CoNi (R-3m), (10-10) surface, 5.6 Å film; PBEsol (remark: doubtful); net magnetic moment μ: 1.24 μB per atom
rhombohedral Co-Fe compound CoFe (R-3m), (11-20) slab, slab thickness = 3.8 Å; PBE; net magnetic moment μ: 2.28 μB per atom
manganese aluminum boride MAB phase; LDA; net magnetic moment μ: 0.15 μB per atom
RuCo (P2/m); PBE (remark: doubtful); net magnetic moment μ: 0.41 μB per atom
Co (Fm-3m), (110) surface, 5.0 Å film; PBE; net magnetic moment μ: 1.73 μB per atom
monoclinic Co-Pd compound Co4Pd3 (C2/m), (100) slab, slab thickness = 15.6 Å; r2SCAN; net magnetic moment μ: 1.25 μB per atom
hexagonal Mn-Zn compound MnZn3 (P63/mmc); vdW-DF; net magnetic moment μ: 0.81 μB per atom
orthorhombic copper manganese tin sulfide (Fmm2); HSE06; net magnetic moment μ: 0.62 μB per atom [experiment: Cu2MnSnS4 (I-42m): saturation moment per atom 0.5875 μB (in a saturating field, 1.4 K, vibrating-sample magnetometry)]
orthorhombic Ru-Pt-Au-Cu compound RuPtAuCu (Pmm2); PBE (remark: doubtful); net magnetic moment μ: 0.17 μB per atom
WMo2Si6 (tungsten molybdenum silicide), (001) surface slab, approximately 10 Å in thickness, {100}-oriented in the parent tetragonal frame, titanium in place of the outermost molybdenum; AM05; net magnetic moment μ: 0.04 μB per atom
HfVO4 (hafnium vanadium oxide), (110) surface slab, approximately 7 Å in thickness, {100}-oriented in the parent tetragonal frame, selenium in place of the outermost oxygen; HSE06 (remark: doubtful); net magnetic moment μ: 0.24 μB per atom
tetragonal VNbO4 (vanadium niobium oxide) (I41md), (110) slab, slab thickness = 4.7 Å; PBEsol; net magnetic moment μ: 0.33 μB per atom